Calculated properties

Crystal & Space group & System & Theory & Remark & Result & observed \\
\hline
WCo3AlCu & I4/mmm, tetragonal & - & DFT-HSE06 & doubtful: it relaxed to a cell whose proportions differ from the given one's by over 8% & DOS within ~0.4 eV of E_F 0.348 states/eV per atom; spin polarization near the Fermi level -9.74 %; maximum site-projected spin moment 1.826 μB & - \\
MgVO3 & Cmcm, orthorhombic & +1.6% (100) biaxial strain & PBEsol+U & - & calculated electronic band gap 2.59 eV & - \\
Ca2AuP & Fm-3m, cubic & - & DFT-PBEsol & - & volume per atom 21.8 A^3/atom & - \\
wurtzite indium nitride & P6_3mc, hexagonal & sheared by +1.5% between the [1-100] and [0001] axes & PBEsol on HSE06 bands + SOC & doubtful: the differences between the cells may be largely numerical noise or rounding & directionally averaged electron mobility at 300 K 5398 cm²/Vs & unstrained InN (P63mc): electron mobility 3100 cm²/(V s) (300 K) \\
HfSSe & C2/m, monoclinic & - & r²SCAN+rVV10 & - & lowest zone-center optical phonon frequency (negative if imaginary) 55.11 cm^-1 & - \\
Cd5HgSe6 & P31m, trigonal & - & DFT (LDA) & doubtful: it includes the strain energy of another functional's geometry & formation energy per atom -0.46 eV per atom & - \\
TiPd & Pmma, orthorhombic & constrained to the TiAg lattice & DFT-r2SCAN & - & calculated electronic band gap 0.00 eV & - \\
Hf3TaNb2Au2 & I4mm, tetragonal & - & PET-OMat-S (machine-learned potential) & - & polycrystalline shear modulus in the Voigt-Reuss-Hill approximation 43.96 GPa; Young's modulus E in the Hill approximation 119.4 GPa; highest Γ-point phonon frequency of the simulation cell 191.5 cm^-1; excess enthalpy over a mechanical mixture of P4/mmm Ta2NbAu and P4/mmm Hf2NbAu -9.169 meV per atom; Poisson's ratio from the Hill-averaged bulk and shear moduli 0.358; longitudinal wave velocity of the polycrystalline aggregate 3.777 km/s & - \\
MgZn4Se4Te & Imm2 & on the lattice of CdZn4Se4Te & DFT-HSE06 & - & calculated minimum direct band gap 2.093 eV & - \\
NiCuAl2 & P3m1 & - & DFT-HSE06 & - & elastic Debye temperature θ_D 396.8 K & - \\
CaB2ZrO6 & R-3c, rhombohedral & - & WC & - & m_h* (harmonic average over directions) 2.109 m_e & - \\
MgSO4 & I-4 & - & DFT-HSE06 & - & calculated minimum direct band gap 7.439 eV & - \\
LuCuO2 & P6_3/mmc, hexagonal & - & DD-RSH-CAM & - & calculated minimum direct band gap 5.193 eV & - \\
CsVOBrCl3 & P1, triclinic & +2% biaxial strain parallel to (100), zero out-of-plane strain & DFT (LDA) & - & energy relative to the unstrained structure 2.468 meV per atom; mean in-plane stress (negative in compression) 0.733 GPa & - \\
Ba5Bi2OSe & P4/mmm & - & MACE-MPA-0 (machine-learned potential) & - & polycrystalline shear modulus in the Voigt-Reuss-Hill approximation 17.32 GPa; Young's modulus E in the Hill approximation 43.51 GPa; C11 56.45 GPa; C12 17.73 GPa; C13 16.02 GPa; C33 55.18 GPa & - \\
Ti3Ta2Zn & Cmmm & - & DFT-r2SCAN & doubtful: the cells may differ in a second way, such as a distortion that only some of them made, so their differences needn't come from the stated change & DOS within ~0.2 eV of E_F 1.117 states/eV per atom; free-carrier plasma energy averaged over all directions 3.441 eV; product of resistivity and electron mean free path, averaged over directions 11.71 10⁻¹⁶ Ω m² & - \\
ordered In0.8Al0.2Sb & I-4m2, tetragonal & - & DFT-HSE06 & - & volume per atom 33.8 A^3/atom & - \\
GdSF (gadolinium fluorosulfide) & P4/nmm, tetragonal & - & DFT-HSE06 & - & calculated electronic band gap 1.91 eV & band gap 2.53 eV (optical absorption edge) \\
BaPt2Au4 & I4/mmm, tetragonal & - & DFT-HSE06 & - & calculated electronic band gap 0.00 eV & - \\
In2BiSbSe4 & P2/m & - & PET-OMAD-S (machine-learned potential) & - & polycrystalline shear modulus in the Voigt-Reuss-Hill approximation 15.01 GPa; Young's modulus E in the Hill approximation 40.56 GPa; Poisson's ratio from the Hill-averaged bulk and shear moduli 0.351; longitudinal wave velocity of the polycrystalline aggregate 3.107 km/s; isotropic aggregate V_S 1.488 km/s; elastic Debye temperature θ_D 166.4 K & - \\
NiAs-type NbS & P63/mmc & -1% uniaxial strain along [1-100] & DFT-HSE06 & - & DOS within ~0.2 eV of E_F 0.545 states/eV per atom; mean magnitude of the group velocity on the Fermi surface 6.650 10⁵ m/s; energy relative to the unstrained structure 0.915 meV per atom; longitudinal stress in uniaxial tension (+) or compression (−) -2.126 GPa & - \\
Al3GaPSb3 & Amm2, orthorhombic & - & MACE-MPA-0 (machine-learned potential) & - & bulk modulus B 55 GPa & - \\
Sr2HFCl2 & P-4m2, tetragonal & - & DFT-PBEsol & without LO-TO splitting & highest-frequency Γ mode without LO–TO splitting 895 cm^-1 & - \\
ZnSbO2I & P21/m & - & DFT-HSE06 & doubtful: it relaxed to a cell whose proportions differ from the given one's by over 8% & calculated electronic band gap 2.81 eV & - \\
K2Se & Fdd2 & - & DFT-PBEsol & - & static dielectric constant 7.7 & - \\
NaAg2ScCl6 & R-3 & -1% uniaxial strain along [1-100] & DD-r²SCANH & - & calculated electronic band gap 5.99 eV & - \\
YLuAgO2 & I4mm, tetragonal & - & optPBE-vdW & - & volume per atom 18.0 A^3/atom & - \\
Pd3Se2 & R32, rhombohedral & under 7.5 GPa pressure & MGGAC & - & DOS within ~0.2 eV of E_F 0.349 states/eV per atom & - \\
Sc2NiGa & P4/mmm & - & PBEsol+SOC & - & DOS within ~0.2 eV of E_F 0.639 states/eV per atom & - \\
Zn3Al2S5Se & R3, rhombohedral & -1.5% biaxial strain parallel to (0001), zero out-of-plane strain & RS-DDH & - & calculated electronic band gap 3.89 eV & - \\
ordered ZnS0.4Se0.6 & Imm2, orthorhombic & - & DFT-PBEsol & - & lowest zone-center optical phonon frequency (negative if imaginary) 54.64 cm^-1; orientationally averaged electronic relative permittivity ε_r,∞ 6.874; directionally averaged long-wavelength refractive index 2.622 & - \\
PdZr2 & I4/mcm, tetragonal & - & PET-MAD-S 1.6 (machine-learned potential) & without LO-TO splitting & highest-frequency Γ mode without LO–TO splitting 214 cm^-1 & - \\